According to r²SCAN+rVV10, the mercury ruthenium oxide HgRuO4 (space group #13) has a phonon mean free path at 50% cumulative lattice thermal conductivity at 300 K (BTE, r2SCAN) of 12.8 nm and a four-phonon contribution to the total scattering rate of heat-carrying phonons at 300 K (BTE, r2SCAN) of 11.0 %.
At the r²SCAN level, MgSiO3 (space group #2) shows an ε∞ of 2.77, a lowest optical phonon frequency of 96 cm⁻¹, a highest zone-centre vibrational frequency including the LO shift of 1174 cm⁻¹ and a reciprocal effective permittivity for polarons (1/ε∞ − 1/ε0) of 0.265. Experimentally, MgSiO3 (Pbca) has an electronic permittivity of 2.69 (along b, 60 K, polarised infrared reflectance).
At the r²SCAN level, the La-In-Sn compound La2In3Sn3 (space group #47) shows a mean interband contribution to Im ε between 800 and 2500 nm of 46.6, a volume-normalized absorption cross-section of a small spherical particle in water, averaged over λ = 700–1350 nm of 3.18 μm² per μm³ and a volume-normalized absorption cross-section of a small spherical particle in water, averaged over λ = 400–700 nm of 15.4 μm² per μm³.
At the r²SCAN level, Ga4GeS4 (space group #205) shows an a-axis lattice thermal conductivity at 300 K (r2SCAN, phonon BTE) of 8.79 W/(m·K), a r2SCAN lattice thermal conductivity κL in the b direction at 300 K from the phonon Boltzmann equation of 8.79 W/(m·K), a lattice thermal conductivity along the c axis at 300 K (BTE, r2SCAN) of 8.79 W/(m·K), a phonon mean free path at 50% cumulative lattice thermal conductivity at 300 K (BTE, r2SCAN) of 332.8 nm, an isotopically pure average lattice thermal conductivity at 300 K (r2SCAN, BTE) of 8.89 W/(m·K) and a four-phonon contribution to the total scattering rate of heat-carrying phonons at 300 K (BTE, r2SCAN) of 3.8 %.
According to r²SCAN, Reuss's bound at 300 K, Sc2InAl2 (space group P4/mbm) has a BR (300 K, r2SCAN) of 71.3 GPa.
At the Eliashberg theory (on r²SCAN's linear response, with PBEsol's spin-orbit correction) level, the lanthanum tantalum nitride La3Ta2N6 (space group #139) shows a λ × mean-squared phonon energy from r2SCAN (SOC correction included, if any) of 563 meV² and an ω_log (r2SCAN, with any SOC correction) of 24.9 meV.
At the HSE level, Y2AgTe (space group R-3m) shows a mass per unit volume of 6.10 g cm⁻³ and a decomposition energy ΔEd (compound minus competing phases) of 107 meV per atom.
According to HSE, the calcium niobium oxide Ca5Nb4O15 (space group #165) has a magnetization M of 0.00 μB/atom.
At the HSE level, defect chalcopyrite CdIn2Se4 shows a HSE06 Fermi surface complexity factor for electrons of 0.9, a smallest principal electron effective mass (HSE06) of 0.15 m_e, a HSE06 electron effective mass along the heaviest direction of 0.19 m_e, a min[E_CB2(k) − E_CB1(k)] for k near the CBM (HSE06) of 1.78 eV, an assured Nv*K* for electrons (HSE06) of 0.9 and an assured electron density-of-states effective mass (HSE06) of 0.15 m_e.
At the r²SCAN level, V3SiN (space group Cmcm) shows a mass per unit volume of 5.76 g cm⁻³, a decomposition energy ΔEd (compound minus competing phases) of 31 meV per atom, an E_coh per atom of 5.60 eV/atom and a DOS at EF of 0.54 per eV per atom.
According to HSE, SrGeOSe2 (space group #19) has a calculated lowest direct bandgap of 3.40 eV. Measurements on SrGeOSe2 (P212121) find a band gap of 3.16 eV (orthorhombic).
According to r²SCAN, ZnGeAsP (space group #9) (temperature: 300, grain: 20) has a lattice thermal conductivity along the c axis at 300 K (BTE, r2SCAN) of 23.75 W/(m·K).
According to r²SCAN with the gap of HSE06, with independent particles, the strontium zirconium oxide Sr3Zr2O7 (space group #63) has a highest principal refractive index n_max (λ → ∞) of 1.95 and an effective single-oscillator energy of 9.6 eV.
At the r²SCAN level, the lithium aluminum telluride LiAlTe2 (space group #122) shows an E_form of -0.86 eV/atom.
At the r²SCAN, from the optical spectrum level, the samarium tantalum nitride SmTaN2 (space group #194) shows a plasma frequency of the conduction electrons of 2.05 eV.
At the r²SCAN level, the iron iridium silicide Fe5IrSi2 (space group #115) shows a magnetization M of 1.46 μB/atom.
At the r²SCAN+rVV10 level, the palladium telluride Pd2Te (space group #62) shows an E_form of -0.31 eV/atom.
According to r²SCAN, the (013) facet of Nd-Rh-Cu compound NdRhCu (space group #74) has a work function φ of 3.11 eV.
According to HSE, CuAl2Se3I (space group #1) has an E_form of -0.79 eV/atom.
At the r²SCAN level, Th2Se2S (space group #166) shows a first peak position above the first inflection point of 3.2 eV.
According to Boltzmann equation in r²SCAN+U, KTi(HPO4)(PO4) (space group #7) (temperature: 300) has an average lattice thermal conductivity at 300 K (r2SCAN+U) of 1.08 W/(m·K), a lowest directional κL at 300 K (r2SCAN+U, phonon BTE) of 0.70 W/(m·K), a lattice thermal conductivity anisotropy κ_max/κ_min at 300 K (r2SCAN+U, BTE) of 2.32, a mean relative phonon linewidth at 300 K (BTE, r2SCAN+U) of 6.90 % and a wave-like tunneling fraction of the lattice thermal conductivity at 300 K from the Boltzmann transport equation with r2SCAN+U of 52.00 %.
According to r²SCAN, the (131) facet of Sc-Ir-Zn compound Sc3IrZn2 (space group #65) has a surface formation energy of 1.45 J/m².
According to HSE, ZnGa4As4S (space group #160) has a maximum directional lattice thermal conductivity κ_lat at T = 300 K (BTE with HSE06 force constants) of 22.03 W/(m·K).
At the an optimally tuned hybrid (PBE-based, with a spin-orbit correction) level, CuGe12Si16P3 (space group P1) shows a min. direct gap minus Eg (optimally tuned hybrid DFT) of 0.19 eV.
According to r²SCAN+rVV10, α-SrAl2O4(011) surface has a surface formation energy of 1.59 J/m².
According to r²SCAN+U, orthorhombic FeGaO3 (remark: without scattering by spins) has a BTE-calculated LTC along the a axis at 300 K using r2SCAN+U of 6.21 W/(m·K), a lattice thermal conductivity along the b axis at 300 K (BTE, r2SCAN+U) of 4.82 W/(m·K), a lattice thermal conductivity along the c axis at 300 K (BTE, r2SCAN+U) of 4.70 W/(m·K), a lattice thermal conductivity along the most conductive direction at 300 K (BTE, r2SCAN+U) of 6.21 W/(m·K) and an average lattice thermal conductivity of the isotopically pure crystal at 300 K (BTE, r2SCAN+U) of 5.29 W/(m·K).
At the r²SCAN+rVV10 level, ordered Sn0.125Ge0.875Te (space group #160) shows a shear modulus μ of 27 GPa and a Young modulus of 64 GPa.
At the r²SCAN level, the (111) surface of SrMg2UN4 (space group I-42m) (remark: perhaps lowered by a distortion) shows a surface formation energy of 1.13 J/m².
According to an optimally tuned hybrid (PBE-based, with a spin-orbit correction), InSiTe3 (space group #162) has a min. direct gap minus Eg (optimally tuned hybrid DFT) of 0.39 eV.
At the r²SCAN level, the (221) facet of lutetium nickel arsenide LuNi4As2 (space group #136) (nonmagnetic calculation) shows a surface formation energy of 1.48 J/m².
According to r²SCAN+U, double perovskite Ba2MnWO6 (space group #225) (remark: without LO-TO splitting) has a maximum zone-center phonon frequency (no LO-TO splitting) of 815 cm⁻¹. Measurements on it find a highest zone-centre phonon of 810 cm⁻¹ (powder, Raman).
According to r²SCAN, the Zr-Ag-Zn compound ZrAgZn (space group #194) has an atomic volume of 17.6 Å³ per atom.